Calculated properties

At the r2SCAN+D4 level, C$_{3}$O$_{3}$N$_{3}$Br$_{3}$ [Cm] shows a formation energy from the elements of -0.2 eV atom⁻¹.
At the DFT (PBE) level, NaBa$_{2}$O [Cmme] shows a volume per atom of 45 A^3/atom.
According to r2SCAN+rVV10, Na2Be(CO3)2 [C2/c] has a formation energy from the elements of -2.0 eV atom⁻¹.
At the r2SCANh level, Zr$_{2}$ON$_{2}$ [Ibca] shows a net magnetic moment μ of 0.0 μ_B/atom.
According to DFT (r2SCAN), ZnBe$_{2}$N$_{2}$ [R$\bar{3}$m] has a net magnetic moment μ of 0.0 μ_B/atom.
At the r2SCAN+U level, Cs$_{2}$MnCl$_{5}$ [Pnma] shows a maximum atomic magnetic moment μ$_{max}$ of 3.79 μB, a saturation magnetization of 0.00 T and an E(lowest non-FM order) − E(FM) of -20 meV per magnetic atom.
At the DFT (r2SCAN) level, hexagonal Laves phase LaOs$_{2}$ shows an incompressibility of 182 GPa.
According to DFT (r2SCAN), LuAl2F9 [P-3m1] has a net magnetic moment μ of 0.0 μ_B/atom.
Measurements on CuInTe2 (I-42d) find a volume of 29.33 Å³/atom (diffraction). At the DFT (PBE) level, CuInTe$_{2}$ [Pna2$_{1}$] shows a volume per atom of 31 A^3/atom.
According to DFT (r2SCAN), Ta$_{2}$O$_{3}$I$_{4}$ [I4$_{1}$] has a net magnetic moment μ of 0.0 μ_B/atom.
According to DFT (PBE), Li$_{2}$RhF$_{7}$ [Cccm] has a volume per atom of 14 A^3/atom.
At the DD-r2SCANH with spin-orbit coupling level, RbAu$_{3}$Se$_{2}$ [P$\bar{3}$m1] shows a computed energy gap of 2.5 eV.